DFT results

copper(III) fluoride in R-3c
functional: r²SCAN+U+rVV10
maximum altermagnetic spin splitting: 0.19 eV
average AM spin splitting: 0.025 eV
energy gain of the most stable altermagnetic configuration over the lowest non-altermagnetic one: 34.0 meV per magnetic atom

Re<sub>2</sub>RuZn<sub>2</sub>P<sub>3</sub> in P3m1
functional: r²SCAN+rVV10
formation enthalpy: -0.16 eV/atom

Nb<sub>3</sub>CrMn<sub>2</sub>Ge<sub>3</sub> in Amm2
functional: LDA
net magnetization: 0.00 μ_B/atom

Ni<sub>2</sub>Mo<sub>2</sub>Cl<sub>11</sub> in P-1
functional: derived from the RPA on the spins' coupling (on r²SCAN+U's orbitals)
RPA stabilisation of the most favourable antiparallel state with respect to the ferromagnet: 76 meV per magnetic atom

InGaGe<sub>2</sub>Te in C222<sub>1</sub>
functional: r²SCAN+rVV10
mass density: 5.48 g/cm3
energy relative to competing phases: 45 meV/atom
cohesive energy (E<sub>coh</sub>): 3.39 eV/atom

α-tellurium dioxide
functional: r²SCAN+rVV10
calculated band gap E<sub>g</sub>: 3.43 eV
experiment: optical gap 3.69 eV (from a Tauc plot for an indirect gap, at room temperature, by diffuse reflectance, on a powder)

NaCa<sub>5</sub>MgNi<sub>3</sub>O<sub>12</sub> in C2
functional: r²SCAN
atomic volume: 11.1 Å³ per atom

Mn<sub>3</sub>ZrS<sub>5</sub> in Cm
functional: r²SCAN+rVV10
atomic volume: 20.5 Å³ per atom